Calculated properties

| Formula | Symmetry | Case | Functional | Remark | Result | expt. |
|---|---|---|---|---|---|---|
| monoclinic TeSe3O12 | P2, No. 3 | applied [001]–[010] shear of +3% | r²SCAN | - | average nearest-neighbor distance 1.803 Å; shortest Se nearest-neighbour distance 1.766 Å; longest center-to-vertex distance in the Se coordination polyhedron 1.887 Å | - |
| monoclinic V2ZnO6 | C2, No. 5 | applied [010]–[001] shear of +5.4% | GGA-PBEsol | - | static ε_r 12.5 | unstrained V2ZnO6 (C2/m): static permittivity 14.6 (polycrystal, microwave dielectric measurement) |
| VPd3 | Pm-3m | +1.5% uniaxial strain along [111] | GGA-PBEsol | not the ground state | lowest Γ-point phonon frequency excluding acoustic modes (imaginary reported as negative) 134.5 cm-1 | - |
| rhombohedral KHBr2 | R-3m, No. 166 | - | GGA-PBEsol | - | bulk modulus 10 GPa | - |
| Ga5NP4 | R3m | - | rev-vdW-DF2 | - | theoretical E_gap 0.00 eV | - |
| tetragonal SnNbSc | P4/nmm, No. 129 | - | HISS+SOC | - | density of states within about 0.4 eV of the Fermi energy 0.621 states/eV per atom | - |
| Sr4In6O12Te | I-43m | - | GGA-PBEsol | - | volume 23.1 Å³/atom | - |
| tetragonal ordered Ba0.25Ca0.75O | P4/mmm, No. 123 | - | HSE | - | lowest Γ-point phonon frequency excluding acoustic modes (imaginary reported as negative) -179.1 cm-1 | - |
| TiP-type MoC | - | at a pressure of 4 GPa | r2SCAN+SOC | - | density of states within about 0.2 eV of the Fermi energy 0.328 states/eV per atom | - |
| HgCd3S2Se2 | R3m | - | r²SCAN | - | ΔH_f -0.53 eV/atom | - |
| tetragonal Pb3SnLa4O4 | I4mm, No. 107 | - | HSE | - | lowest Γ-point phonon frequency excluding acoustic modes (imaginary reported as negative) 31.98 cm-1 | - |
| tetragonal LiO | P4_2/mnm, No. 136 | -1.6% uniaxial deformation along [100] | AM05 | - | volume 10.0 Å³/atom | unstrained LiO (P63/mmc): volume 8.47 Å³/atom (diffraction) |